First-principles data

Q: What does PET-MAD-S 1.6 (machine-learned potential) give for SrCa2Cu9 [C2/m]?
A: The K$_{0}$ is 71 GPa.

Task: estimate the DFT (LDA) result for a W substitutional on Pu in fluorite-type PuH$_{2}$ (1-in-8 replacement) (remark: not the ground state).
Answer: ΔE$_{sub}$ 1.67 eV

Task: estimate the hybrid DFT (HSE06) result for a (100) slab of RhAg$_{2}$F$_{8}$ [C2/m, No. 12] (film thickness 9.6 Å) (remark: doubtful: it includes the strain energy of another functional's geometry).
Answer: surface energy σ 0.29 J/m²

Task: estimate the DFT (r2SCAN) result for Cu$_{2}$SnS$_{3}$ [Cmc2$_{1}$, No. 36].
Answer: a-axis length 11.43 Å, unit cell dimension b 6.618 Å, c 6.337 Å, density 4.737 g cm⁻³, mean nearest-neighbor separation 2.314 Å and minimum distance between any two atoms 2.291 Å
Measurements on it find a = 11.457, b = 6.627, c = 6.322 Å (laboratory powder XRD, on the paper's own axes). Measurements on Cu2SnS3 (cubic, F-43m) find a density of 4.69 g/cm³ (X-ray density from lattice parameters).